Computed values

We ran r2SCAN on Mo2Co5Pt [Amm2, No. 38] and found that its magnetic moment is 0.54 μ_B/atom.
We ran r2SCAN+D3(BJ)+SOC on VSSe [P3m1, No. 156] and found that its magnetic moment is 0.32 μ_B/atom.
When χ-WCo3 ((10-10) in-plane biaxial strain of +1.5%) is calculated with PBEsol, the magnetic moment is 0.21 μ_B/atom.
We ran r2SCAN on MnRu2Al [R-3m, No. 166] and found that its magnetic moment is 0.00 μ_B/atom.
When As2CuO4 [P4/ncc, No. 130] is calculated with mBEEF (remark: not the ground state), the magnetic moment is 0.14 μ_B/atom. When As2CuO4 (tetragonal trippkeite (schafarzikite type), P42/mbc) is measured, the saturation moment per atom is 0.15 μB (1.85 K, SQUID magnetization).
We ran PBEsol on Cr2FeAl [Pmmm, No. 47] (biaxially strained by +2.4% in the (001) plane, cell otherwise fixed) (remark: doubtful) and found that its magnetic moment is 0.25 μ_B/atom.
When Ti2CrFe [Fm-3m, No. 225] is calculated with PBEsol, the magnetic moment is 0.36 μ_B/atom.
We ran r2SCAN on VFe3O6 [R3, No. 146] (remark: not the ground state; doubtful) and found that its magnetic moment is 1.30 μ_B/atom.
We ran HSE06 on Co2FeSn [P4/mmm, No. 123] and found that its magnetic moment is 1.52 μ_B/atom. When Co2FeSn (Fm-3m) is measured, the saturation moment per atom is 1.295 μB (film, 5 K, magnetometry).
We ran WC on Heusler TaCo2Al (ε = -2.25% along [110], all other strain components zero) and found that its magnetic moment is 0.48 μ_B/atom. Experimentally, unstrained TaCo2Al (Fm-3m) has a saturation moment per atom of 0.375 μB.
When Fe5Al4Si [P4/mmm, No. 123] is calculated with optB88-vdW, the magnetic moment is 0.24 μ_B/atom.
When RhNi2Ag3 [P4/mmm] is calculated with HSE06, the magnetic moment is 0.53 μ_B/atom.
We ran OFR2 on FeGe2 [I4/mcm] and found that its magnetic moment is 0.45 μ_B/atom.
We ran r2SCAN on K2FeGeTe4 [I-42m, No. 121] (uniaxial strain ε = +1% along [001]) and found that its magnetic moment is 0.50 μ_B/atom.
We ran PBEsol on CuBi2F8 [C2/m] and found that its magnetic moment is 0.09 μ_B/atom.
When Ta3Ni [Pm-3n, No. 223] (using the Ta3Pd cell parameters) is calculated with PBEsol, the magnetic moment is 0.00 μ_B/atom.